compound & symmetry & system & theory & remark & static k value & experiment \\
\hline
lanthanum lutetium oxide (LaLuO3) & P-6m2 & - & r2SCAN & - & 13.6 & LaLuO3 (perovskite, Pnma): static permittivity = 22 (single crystal) \\
AuZrBeLi & F-43m & - & PBEsol & doubtful & 24.5 & - \\
CdSnGeZnO4 & Pm & +4.5% shear strain between [010] and [001] & r2SCAN & - & 16.7 & - \\
Li7TaO6 & R3 & +2.4% uniaxial strain along [0001] & r2SCAN & - & 13.1 & - \\
Lu2NbPO8 & P-42m & - & PBEsol & - & 17.4 & - \\
PdHgF6 & R-3 & on the lattice of NiHgF6 & PBEsol & - & 7.8 & - \\
sodium peroxide (NaO) & Cmce & - & PBEsol & - & 5.6 & - \\
Ag2Ba2S2Se & C2/m & - & PBEsol & doubtful & 13.3 & - \\
SnZnRb2Te4 & I-42m & - & PBEsol & doubtful & 11.9 & - \\
Zn5MgTe6 & P3m1 & - & PBEsol & doubtful & 10.9 & - \\
Sr3SSe2 & Immm & - & r2SCAN & - & 10.6 & - \\
rock-salt CaO & Fm-3m & - & PBEsol & - & 15.7 & static permittivity = 11.96 \\
aluminum tantalate (AlTaO4) & C2/m & on the lattice of GaTaO4 & PBEsol & - & 12.6 & - \\
PdSrH4 & Immm & +1.5% shear strain between [001] and [100] & PBEsol & - & 12.5 & - \\
Ca3SrTe2S2 & Cmmm & -1.5% biaxial strain in the (001) plane & PBEsol & - & 20.8 & - \\
KLi2BN2 & I4/mmm & - & PBEsol & - & 11.7 & - \\